Calculated properties

Q: What does DFT-r2SCAN give for orthorhombic MgUB₂O₇ in Pbcm?
A: The volume is 13 Å³/atom.
Experimentally, MgUB2O7 (Pbcm) has a volume of 12.82 Å³/atom (diffraction).

Task: estimate the DFT-r2SCAN result for monoclinic SrEu₂UO₆ in P2₁/c.
Answer: net moment 1.4 μB/atom

Q: What does r²SCAN+rVV10 give for monoclinic SrSn₅Br₁₂ in C2/m?
A: The mean Bader basin volume (Sr) is 19.4 Å³, the mean Bader basin volume (Sn) is 23.8 Å³ and the mean Bader basin volume (Br) is 39.3 Å³.

Q: What does r²SCAN+rVV10 give for Sr2EuI6 in C2/m?
A: The magnetisation is 0.20 T.